How well do first-principles methods describe K2LiInMo3O12 (P21)?

### Volume
| source | value | notes |
|---|---|---|
| r2SCAN meta-GGA | 16.64 Å³/atom | calculated |
| measured | 16.45 Å³/atom | 296 K, diffraction |